- BaIn₂ [#129]: PBE+D3 (remark: doubtful) arithmetic mean of the Voigt and Reuss shear moduli 16.19 GPa, modulus of elasticity (Hill average) 40.91 GPa, C11 54.71 GPa, C12 14.14 GPa, C13 17.13 GPa, C33 53.19 GPa
- cubic BaTiO3 [Pm-3m]: DFT (PBEsol) arithmetic mean of the Voigt and Reuss shear moduli 116.4 GPa, modulus of elasticity (Hill average) 287.0 GPa, C11 318.2 GPa, C12 109.2 GPa, C44 125.1 GPa [experiment: Young's modulus 120 GPa (cubic, ceramic, above Tc), C11 214 GPa (cubic), C12 140 GPa (cubic), C44 108 GPa (cubic, single crystal, paraelectric phase); BaTiO3 (tetragonal, P4mm): shear modulus 67 GPa (polycrystal, 293 K, isotropic average from single-crystal data)]
- Sr₃PBi [#221]: PBE+D3(BJ) arithmetic mean of the Voigt and Reuss shear moduli 23.78 GPa, modulus of elasticity (Hill average) 57.49 GPa, C11 86.65 GPa, C12 6.00 GPa, C44 16.46 GPa, Poisson's ratio from the Hill-averaged bulk and shear moduli 0.209
- K₂As₄S₇ [#15]: PET-OMAD-S (machine-learned potential) arithmetic mean of the Voigt and Reuss shear moduli 10.34 GPa, modulus of elasticity (Hill average) 26.34 GPa, Poisson's ratio from the Hill-averaged bulk and shear moduli 0.274, polycrystalline P-wave velocity 3.245 km/s, isotropic aggregate V_S 1.810 km/s, Debye temperature Θ_D from the average sound velocity 206.9 K
- ordered NbAs₀.₂₅P₀.₇₅ [#5]: PET-OMAD-S (machine-learned potential) arithmetic mean of the Voigt and Reuss shear moduli 88.92 GPa, modulus of elasticity (Hill average) 227.8 GPa
- ordered Si₀.₁Ge₀.₉ [#44]: SevenNet-l3i5 (machine-learned potential) arithmetic mean of the Voigt and Reuss shear moduli 29.53 GPa, modulus of elasticity (Hill average) 77.01 GPa, Poisson's ratio from the Hill-averaged bulk and shear moduli 0.304, estimated Vickers hardness (empirical correlation) 4.459 GPa, polycrystalline P-wave velocity 4.652 km/s, isotropic aggregate V_S 2.469 km/s
- LiAsSe₂ [#166]: PET-OMat-S (machine-learned potential) arithmetic mean of the Voigt and Reuss shear moduli 27.27 GPa, modulus of elasticity (Hill average) 67.58 GPa, C11 93.23 GPa, C12 26.95 GPa, C13 21.11 GPa, C33 68.73 GPa
- PbHf2SiO8 [Imm2]: PET-OMat-S (machine-learned potential) arithmetic mean of the Voigt and Reuss shear moduli 75.58 GPa, modulus of elasticity (Hill average) 199.8 GPa, Poisson's ratio from the Hill-averaged bulk and shear moduli 0.322, polycrystalline P-wave velocity 5.871 km/s, isotropic aggregate V_S 3.008 km/s, Debye temperature Θ_D from the average sound velocity 439.0 K
- galena (PbS) [Fm-3m], started as rocksalt: DFT (PBE) arithmetic mean of the Voigt and Reuss shear moduli 31.18 GPa, modulus of elasticity (Hill average) 78.69 GPa, C11 131.0 GPa, C12 17.17 GPa, C44 20.35 GPa [experiment: shear modulus 32.6 GPa (galena, 293 K), Young's modulus 70.2 GPa (300 K, ultrasonic pulse-echo), C11 127 GPa (galena, single crystal, 298 K), C12 29.8 GPa (galena, single crystal, 298 K), C44 25 GPa (galena, single crystal, 298 K)]
- Ga₃V₃N₈ [#6]: PET-OMat-S (machine-learned potential) arithmetic mean of the Voigt and Reuss shear moduli 45.14 GPa, modulus of elasticity (Hill average) 121.4 GPa, Poisson's ratio from the Hill-averaged bulk and shear moduli 0.344, polycrystalline P-wave velocity 6.604 km/s, isotropic aggregate V_S 3.217 km/s, Debye temperature Θ_D from the average sound velocity 458.9 K
- M-type LuTaO₄: DFT (PBE) arithmetic mean of the Voigt and Reuss shear moduli 69.25 GPa, modulus of elasticity (Hill average) 180.8 GPa, Poisson's ratio from the Hill-averaged bulk and shear moduli 0.305, polycrystalline P-wave velocity 5.086 km/s, isotropic aggregate V_S 2.694 km/s
- hexagonal-diamond Ge: DFT (PBE) (remark: doubtful) arithmetic mean of the Voigt and Reuss shear moduli 44.00 GPa, modulus of elasticity (Hill average) 106.2 GPa, C11 124.8 GPa, C12 29.36 GPa, C13 23.03 GPa, C33 143.7 GPa [experiment: Ge (Fd-3m): shear modulus 54.6 GPa, Young's modulus 131.6 GPa (isotropic aggregate from single-crystal elastic data)]
- TiMoNi₂Si₂ [#26]: SevenNet-0 (machine-learned potential) arithmetic mean of the Voigt and Reuss shear moduli 50.42 GPa, modulus of elasticity (Hill average) 138.8 GPa, Poisson's ratio from the Hill-averaged bulk and shear moduli 0.377, polycrystalline P-wave velocity 6.140 km/s, isotropic aggregate V_S 2.731 km/s, Debye temperature Θ_D from the average sound velocity 390.2 K
- rock-salt InAs: PET-OMat-S (machine-learned potential) arithmetic mean of the Voigt and Reuss shear moduli 17.97 GPa, modulus of elasticity (Hill average) 49.30 GPa, relative energy vs. the wurtzite polymorph 197.1 meV per atom [experiment: InAs (F-43m): shear modulus 29.5 GPa (isotropic average of measured elastic constants), Young's modulus 74 GPa]
- CsRbLi₄Br₆ [#12]: PET-OMAD-S (machine-learned potential) arithmetic mean of the Voigt and Reuss shear moduli 9.95 GPa, modulus of elasticity (Hill average) 25.58 GPa, Poisson's ratio from the Hill-averaged bulk and shear moduli 0.286, polycrystalline P-wave velocity 3.013 km/s, isotropic aggregate V_S 1.649 km/s, Debye temperature Θ_D from the average sound velocity 181.5 K
- B4 MgS, wurtzite input cell: DFT (PBEsol) arithmetic mean of the Voigt and Reuss shear moduli 17.80 GPa, modulus of elasticity (Hill average) 48.46 GPa, energy difference ΔE vs. the rock salt (B1) structure 69.34 meV per atom, Poisson's ratio from the Hill-averaged bulk and shear moduli 0.361, polycrystalline P-wave velocity 6.279 km/s